According to DFT-PBEsol, trigonal CdZn<sub>3</sub>S<sub>3</sub>Se (P3m1) (+1.5% biaxial strain in the (0001) plane) has a calculated direct gap E<sub>g</sub>,dir of 1.298 eV. According to DFT-PBEsol, orthorhombic lanthanum scandium aluminum oxide (La<sub>2</sub>ScAl<sub>3</sub>O<sub>9</sub>) (Cmmm) has a calculated direct gap E<sub>g</sub>,dir of 2.449 eV. According to HSE06@PBE, an ultrathin sheet of gallium(II) sulfide (GaS) (+1.6% uniaxial strain in its plane, at right angles to a shortest lattice vector, other dimensions held) has a calculated direct gap E<sub>g</sub>,dir of 3.206 eV. In the lab, HfO2 (phase not stated) shows a smallest direct gap of 5.9 eV. According to DFT-PBEsol, tetragonal hafnia (HfO<sub>2</sub>) (P4<sub>2</sub>/nmc) has a calculated direct gap E<sub>g</sub>,dir of 4.676 eV. According to PBE+D3(BJ), trigonal ordered WS<sub>1.25</sub>Se<sub>0.75</sub> (P3m1) (-1% biaxial strain in the (0001) plane) has a calculated direct gap E<sub>g</sub>,dir of 1.565 eV. At the DFT (LDA) level, InGa3SeS3 (P3m1) shows a calculated direct gap E<sub>g</sub>,dir of 1.072 eV. According to HSE06@PBE, rhombohedral ordered AlSe<sub>0.5</sub>S<sub>0.5</sub> (R3m) has a calculated direct gap E<sub>g</sub>,dir of 3.290 eV. When unstrained SiO2 (P42/mnm) is measured, the optical gap is 8.75 eV (single crystal, 290 K, optical absorption threshold). According to HSE06@PBE, low quartz (silicon dioxide) (+2.4% biaxial strain in the (0001) plane, other dimensions held) has a calculated direct gap E<sub>g</sub>,dir of 7.851 eV. In experiments on unstrained MgO (Fm-3m), the band gap is 7.7 eV (approximate). According to GW (G0W0@PBEsol), MgO (Fm-3m) (+1.2% biaxial strain in the (001) plane) has a calculated direct gap E<sub>g</sub>,dir of 6.711 eV. At the optB88-vdW level, trigonal scandium indium gallium nitride (Sc<sub>3</sub>InGa<sub>2</sub>N<sub>6</sub>) (P3m1) shows a calculated direct gap E<sub>g</sub>,dir of 1.349 eV. According to DFT-HSE06, Cs2ClBr (P4/mmm) (+1.2% biaxial strain in the (001) plane) has a calculated direct gap E<sub>g</sub>,dir of 5.852 eV. At the PBE+D3(BJ) level, trigonal W<sub>3</sub>MoS<sub>4</sub>Se<sub>4</sub> (P3m1) (+2.4% uniaxial strain along [1-100]) shows a calculated direct gap E<sub>g</sub>,dir of 1.059 eV.